Simulation summary

## SbTi5 (Cmmm, No. 65)
MACE-MPA-0 (machine-learned potential) results
remark: doubtful: it relaxed to a cell whose proportions differ from the given one's by over 8%
VRH shear modulus G: 39.64 GPa
polycrystalline Young's modulus (Hill): 105.6 GPa
Voigt-Reuss-Hill Poisson ratio ν_VRH: 0.331
longitudinal acoustic velocity (polycrystalline average): 5.263 km/s
transverse sound velocity vt of the polycrystalline aggregate: 2.643 km/s
θD from elastic constants: 339.2 K

## CdMoIr2 (P4/mmm)
DFT (LDA) results
N(E) within ~0.2 eV of EF: 0.561 states/eV per atom
mean magnitude of the group velocity on the Fermi surface: 5.985 10⁵ m/s

## Ba4O8RuTi (Cmmm, No. 65), uniaxially strained by -0.5% along [010]
DFT-PBEsol results
mean atomic volume: 14.9 Å³/atom

## GaAl6NAs6 (Cm), +1.2% uniaxial strain along [100]
MACE-MPA-0 (machine-learned potential) results
mean atomic volume: 21.3 Å³/atom

## NbO6Ta3 (P-1, No. 2), uniaxially strained by +1.2% along [100]
DFT (r2SCAN) results
mh* (harmonic average over directions): 1.477 m_e
strain energy per atom: 1.394 meV/atom
tension-positive uniaxial stress: 2.922 GPa

## Al5Cr (P-62m, No. 189)
PBEsol+SOC results
N(E) within ~0.2 eV of EF: 0.790 states/eV per atom
largest local magnetic moment (spin contribution): 1.098 μ_B
largest magnitude of the atomic orbital moment μL: 0.022 μ_B

## Co2In2SbSn (R3m, No. 160)
MACE-MPA-0 (machine-learned potential) results
single-crystal elastic constant C44: 41.46 GPa
Voigt-Reuss-Hill Poisson ratio ν_VRH: 0.291
longitudinal acoustic velocity (polycrystalline average): 4.112 km/s
transverse sound velocity vt of the polycrystalline aggregate: 2.234 km/s
θD from elastic constants: 275.0 K

## Cd3Fe2Y4 (P2/m, No. 10), without spin polarization
DFT-PBEsol results
remark: doubtful
ΔE relative to the FM-initialized calculation: 61.33 meV per Fe atom

## GeS4Si (I-4, No. 82)
DFT (r2SCAN) results
mean atomic volume: 23.2 Å³/atom

## CN2O3Ti12 (Cmm2, No. 35)
r2SCAN+rVV10 results
N(E) within ~0.4 eV of EF: 0.511 states/eV per atom

## CuSe3ThTl (Cmcm, No. 63)
DFT (r2SCAN) results
heat of formation: -1.25 eV per atom

## BaO6SrZr2 (Pmm2, No. 25)
DFT-PBEsol results
conduction-band effective mass: 0.56 m_e

## InAl5As3Sb3 (P3m1)
DFT (LDA) results
calculated lowest direct bandgap: 0.394 eV

## IrTi7 (Fm-3m, No. 225)
DFT-PBEsol results
heat of formation: -0.11 eV per atom

## GaVO4 (Cmcm), -1.5% uniaxial strain along [100]
DD-RSH-CAM results
calculated lowest direct bandgap: 6.533 eV

## ThSe2 (P4/nmm)
DFT (r2SCAN) results
mean atomic volume: 26.4 Å³/atom
observed: ThSe2 (Pnma): volume 25.41 Å³/atom (diffraction)

## CsK5As2 (P3m1)
SCAN+rVV10 results
mean atomic volume: 38.3 Å³/atom

## MgSc2S4 (magnesium scandium sulfide) (Fd-3m, No. 227), +3% uniaxial deformation along [001], cell otherwise fixed
DFT-PBEsol results
strain energy per atom: 5.395 meV/atom
tension-positive uniaxial stress: 2.858 GPa

## Cd5SSeTe3 (Cm, No. 8), under biaxial strain of +1.5% in the (001) plane
DFT-PBEsol results
strain energy per atom: 1.759 meV/atom
average of the two in-plane principal stresses (tension taken as positive): 0.668 GPa

## AcCoO6Ru (P312, No. 149), under biaxial strain of -3% in the (10-10) plane
DFT-PBEsol results
mean atomic volume: 12.5 Å³/atom

## FeSi2Ti (Fm-3m, No. 225)
PET-OMat-S (machine-learned potential) results
remark: without LO-TO splitting
highest Γ-point phonon frequency: 317 cm-1

## CaGaPbPt2 (P4/nmm, No. 129), -2.4% (001) biaxial strain, out-of-plane dimension fixed
v2-sregTM results
N(E) within ~0.2 eV of EF: 0.458 states/eV per atom

## scheelite-type CaMoO4 (I41/a), +6.75% shear strain between [110] and [001]
hybrid DFT (HSE06) results
average nearest-neighbour interatomic distance: 1.868 Å
minimum distance from Mo to its nearest neighbors: 1.760 Å
maximum first-shell bond length around molybdenum: 1.770 Å

## C6H15Cl3CuN2O (Pna2_1, No. 33)
DFT (LDA) results
remark: doubtful: the run may have ended in a false, metastable or unconverged electronic or spin state
magnetic moment per atom: 0.00 μB per atom

## FeNbO6Pb2 (Fm-3m, No. 225)
DFT (r2SCAN) results
remark: not the ground state
density: 8.558 g/cm³
average nearest-neighbour interatomic distance: 2.157 Å
a-axis lattice constant: 7.998 Å
average Fe-site bond length (6 nearest neighbors): 2.013 Å
observed: PbNb0.5Fe0.5O3 (alloy, rhombohedral perovskite, R3m): density 8.47 g/cm³ (ceramic, 298 K, X-ray density, X-ray diffraction)

## AgAl5CuRh (P3m1, No. 156)
M06-SX results
N(E) within ~0.2 eV of EF: 0.220 states/eV per atom

## Al3CuPr (I4mm, No. 107)
DFT-PBEsol results
magnetic moment per atom: 0.42 μB per atom

## MnPd8 (I4/mmm, No. 139), magnetic moments reversed on every other (001) plane
DFT (r2SCAN) results
magnetic moment per atom: 0.00 μB per atom

## Pd3Se4 (C2/m, No. 12), uniaxially strained by -1.5% along [100]
WC results
N(E) within ~0.2 eV of EF: 0.466 states/eV per atom

## CoMn (Pnma)
MACE-MPA-0 (machine-learned potential) results
heat of formation: 0.00 eV per atom

## AlLuMn (Imma, No. 74)
PBEsol+DMFT results
largest lasting magnetic moment of any d shell in the paramagnetic regime: 2.272 μ_B
highest instantaneous on-site magnetic moment of the d electrons: 2.861 μ_B

## Au2La3Si4 (C2/m, No. 12)
SevenNet-0 (machine-learned potential) results
VRH shear modulus G: 27.03 GPa
polycrystalline Young's modulus (Hill): 74.02 GPa
Voigt-Reuss-Hill Poisson ratio ν_VRH: 0.369
longitudinal acoustic velocity (polycrystalline average): 4.175 km/s
transverse sound velocity vt of the polycrystalline aggregate: 1.901 km/s
θD from elastic constants: 225.1 K